First-principles data

When pyrite IrO₂ is calculated with r2SCAN, the mean atomic volume is 10 Å^3/atom. Experiment gives IrO2 (P42/mnm) a volume of 10.68 Å³/atom (diffraction). We ran r2SCAN on Co₃GeSi₅ [No. 44] and found that its mean atomic volume is 13 Å^3/atom. We ran r2SCAN on Li₂MgGeTe₄ [No. 82] and found that its mean atomic volume is 32 Å^3/atom. We ran r2SCAN+rVV10 on MoReS₃Cl [No. 2] and found that its mean atomic volume is 19 Å^3/atom. We ran r2SCAN on MgTiTaN3 [P63mc] and found that its mean atomic volume is 10 Å^3/atom. When ZnIn₆SbO₁₂ [No. 148] is calculated with r2SCAN, the mean atomic volume is 13 Å^3/atom. We ran r2SCAN on La₂(SeO₃)₃ [No. 62] and found that its mean atomic volume is 15 Å^3/atom. In experiments on it, the volume is 15.13 Å³/atom (300 K, diffraction). We ran r2SCAN+rVV10 on BiCoTe [P213] and found that its mean atomic volume is 21 Å^3/atom.